orthorhombic Hf$_3$ZrTi$_2$Au$_3$Cu$_3$ in No. 35, -1.2% [001] uniaxial strain
functional: CHGNet 0.3.0 (machine-learned potential)
E$_{strain}$: 0.390 meV per atom
uniaxial stress (tension positive): -0.609 GPa

rhombohedral LaPtCu$_2$ in No. 160, in the LaNiCu$_2$ lattice
functional: DFT (PBEsol)
lowest Γ-point phonon frequency excluding acoustic modes (imaginary reported as negative): 94.47 cm^-1

monoclinic Na$_2$CdSiS$_3$Te in No. 8
functional: rev-vdW-DF2
hole eff. mass (directional harmonic avg.): 1.005 mₑ

layered hexagonal MgMoN$_2$
functional: PET-OMat-S (machine-learned potential)
volume per atom: 9.8 Å³/atom
measured: volume = 9.68 Å³/atom (298 K, diffraction)

cubic LiSc$_3$Pd$_4$ in No. 229
functional: DFT (PBEsol)
B$_0$: 111 GPa

orthorhombic NaTlSeTe in No. 24
functional: r2SCAN meta-GGA
remark: doubtful
low-frequency dielectric constant: 12.2

orthorhombic Ti$_2$Zn$_2$Sn in No. 65
functional: HSE03
mean density of states in a window of roughly ±0.2 eV centred on E$_F$: 0.568 states/eV per atom

tetragonal ScV$_3$Ru$_4$ in No. 123
functional: HSEsol
mean density of states in a window of roughly ±0.2 eV centred on E$_F$: 0.645 states/eV per atom

Al3InP2Sb2 in Cm
functional: DFT (PBEsol)
formation enthalpy: -0.24 eV per atom

tetragonal TiWSi in No. 129
functional: HISS
remark: without LO-TO splitting
highest-frequency Γ mode without LO–TO splitting: 421 cm^-1

Cd3Zn2Se2Te3 in Imm2
functional: DFT (PBEsol)
B$_0$: 49 GPa

orthorhombic TaMoAu$_2$ in No. 65
functional: MS-B86bl
calculated energy gap: 0.00 eV

monoclinic ZnTeO$_4$ in No. 13
functional: EV93
calculated energy gap: 1.22 eV

monoclinic Pt$_{10}$InSn in No. 12
functional: PET-MAD-S 1.6 (machine-learned potential)
transverse elastic wave velocity in the polycrystal: 1.511 km s⁻¹
Debye temperature from elastic constants: 202.1 K

tetragonal ordered Ga$_{0.2}$Al$_{0.8}$N in No. 82
functional: DFT (PBEsol)
mean electronic dielectric constant ε$_∞$: 4.861
isotropically averaged refractive index n(λ → ∞): 2.205
birefringence Δn (n$_e$ − n$_o$): -0.002

trigonal ZrTa$_2$Rh$_9$ in No. 164, -2% [11$\bar{2}$0] uniaxial strain
functional: DFT-LDA
mean density of states in a window of roughly ±0.4 eV centred on E$_F$: 0.705 states/eV per atom

tetragonal CoNiZn$_2$ in No. 123
functional: r2SCAN meta-GGA
mean density of states in a window of roughly ±0.2 eV centred on E$_F$: 0.562 states/eV per atom
⟨v$_F$⟩: 3.362 10⁵ m/s

orthorhombic Ti$_2$ZnGe$_3$ in No. 38, ε$_{biax}$ = +1% in the (100) plane
functional: HSE06 hybrid DFT
calculated energy gap: 0.00 eV

rhombohedral Ti$_2$WC$_2$ in No. 160
functional: optB88-vdW
calculated energy gap: 0.00 eV

rhombohedral Hf$_3$Al$_2$B$_4$ in No. 155
functional: r2SCAN meta-GGA
calculated energy gap: 0.00 eV

ScCu2InO4 in P-3m1
functional: DFT (PBEsol)
lowest Γ-point phonon frequency excluding acoustic modes (imaginary reported as negative): 43.42 cm^-1
average lattice thermal conductivity at 300 K: 17.09 W/mK

monoclinic Na$_2$HgSiSSe$_3$ in No. 8
functional: r2SCAN meta-GGA
formation enthalpy: -0.82 eV per atom

tetragonal indium monoselenide in No. 139
functional: r2SCAN+D4
volume per atom: 24.7 Å³/atom

rhombohedral BaNiLiGa in No. 160
functional: DFT-LDA
mean density of states in a window of roughly ±0.2 eV centred on E$_F$: 0.795 states/eV per atom
⟨v$_F$⟩: 2.925 10⁵ m/s

AuGaTe2 in I-42d
functional: rev-vdW-DF2
volume per atom: 31.2 Å³/atom

AgPt in P4/mmm, 3 + 3 superlattice
functional: HSE06 hybrid DFT
mean density of states in a window of roughly ±0.4 eV centred on E$_F$: 0.618 states/eV per atom

YMn₂GeSi in I4mm, #107
functional: DFT (PBEsol)
net spin moment: 0.71 Bohr magnetons per atom

monoclinic ordered Rb$_{0.5}$Na$_{0.5}$IO$_3$ in No. 6
functional: SevenNet-l3i5 (machine-learned potential)
formation enthalpy: -0.92 eV per atom

rhombohedral ZnCrF$_6$ in No. 148
functional: PBEsol+SOC
net spin moment: 0.25 Bohr magnetons per atom

triclinic copper niobate in No. 2
functional: HSE06 hybrid DFT
remark: not the ground state
volume per atom: 12.5 Å³/atom
measured: CuNb2O6 (Pbcn): volume = 11.26 Å³/atom (diffraction)

Sc2HfAlC in P4/mmm
functional: MACE-MPA-0 (machine-learned potential)
formation enthalpy: -0.58 eV per atom

tetragonal NaLaVO$_4$ in No. 129
functional: r2SCAN meta-GGA
remark: not the ground state
unit-cell edge length a: 3.766 Å
c-axis lattice parameter: 12.64 Å
D$_{calc}$: 5.126 g/cm^3
mean nearest-neighbour distance: 2.044 Å
distance from oxygen to the closest atom in its first coordination shell: 1.670 Å
longest O bond length in the first coordination shell: 2.873 Å